DFT results

## monoclinic Mg₂MnIBr₅ (Cm)
r²SCAN+rVV10 results
magnetic moment: 0.56 μB per atom

## monoclinic PbMn₂Br₆ (C2/m), freestanding sheet, 2L
PBEsol+U+SOC results
magnetic moment: 1.11 μB per atom

## FeRh2Ge, (100) film, about 8 Å thick (on the ordered crystal's own axes), with Co for the outermost Fe
HSE12 results
magnetic moment: 0.96 μB per atom

## tetragonal Zr₅Fe₄Rh(101) (P4/mmm), film 9.3 angstroms in thickness
hybrid DFT (HSE06) results
magnetic moment: 0.47 μB per atom

## PdNi4Cu4 (I4/mmm), (100) surface, 7.6 Å film
HISS results
magnetic moment: 0.44 μB per atom

## orthorhombic WVO₄(100) (Pmn2₁), film 7.0 angstroms in thickness
DFT (PBEsol) results
remark: doubtful
magnetic moment: 0.12 μB per atom

## Li2UN2 (P-3m1)
HSEsol results
magnetic moment: 0.40 μB per atom

## tetragonal GdCu₂Si₂ (I4/mmm)
TM results
magnetic moment: 1.40 μB per atom

## tetragonal GdScGe(100) (I4/mmm), film 6.3 angstroms in thickness
hybrid DFT (HSE06) results
magnetic moment: 2.83 μB per atom

## hexagonal CsVI₃ (P6₃/mmc)
mBEEF results
remark: not the ground state
magnetic moment: 0.60 μB per atom

## tetragonal BaEu₃H₄Cl₄ (I4mm)
hybrid DFT (HSE06) results
magnetic moment: 1.75 μB per atom

## rhombohedral Co₂PtNi₂(10-11) (R-3m), film 6.7 angstroms in thickness
DFT (r2SCAN) results
magnetic moment: 1.18 μB per atom

## Mn2NiO8 (P-3), sheet, 3 layers
LDA+U results
magnetic moment: 0.18 μB per atom

## monoclinic Mg₅VO₆(010) (C2/m), film 13.4 angstroms in thickness
DFT (PBEsol) results
remark: doubtful
magnetic moment: 0.20 μB per atom

## monoclinic CuB₂C₈N₈ (C2/m), freestanding sheet, 2L
r²SCAN+D3(BJ) results
magnetic moment: 0.05 μB per atom

## CsMnBiCl6 (P312), (11-20) surface, 10.2 Å film
r²SCAN+rVV10 results
magnetic moment: 0.56 μB per atom

## cubic FeIrMnAl (F-43m)
hybrid DFT (HSE06) results
magnetic moment: 2.01 μB per atom

## FrVTe2 (C2/c), (001) surface, 11.3 Å film
r²SCAN+D3(BJ) results
magnetic moment: 0.50 μB per atom

## FePt8, (100) film, about 8 Å thick ({110} on the underlying cubic axes), with Pd for the outermost Pt
hybrid DFT (HSE06) results
magnetic moment: 0.77 μB per atom

## RhCoNiAl3 (P3m1), (11-20) surface, 8.2 Å film
DFT (PBEsol) results
magnetic moment: 0.00 μB per atom

## orthorhombic MnCoO₄ (Imma)
HISS results
magnetic moment: 0.67 μB per atom

## VInF3 (C2/m), (110) surface, 11.1 Å film
DFT (r2SCAN) results
magnetic moment: 0.51 μB per atom

## inverse Heusler Fe2CoSi (F-43m)
DFT (r2SCAN) results
magnetic moment: 1.32 μB per atom
experimental value: saturation moment per atom = 1.22 μB (polycrystal, 5 K, SQUID magnetometry at 5 T)

## A-type Tb₂O₃(0001), film 5.8 angstroms in thickness
PBEsol+U results
magnetic moment: 2.40 μB per atom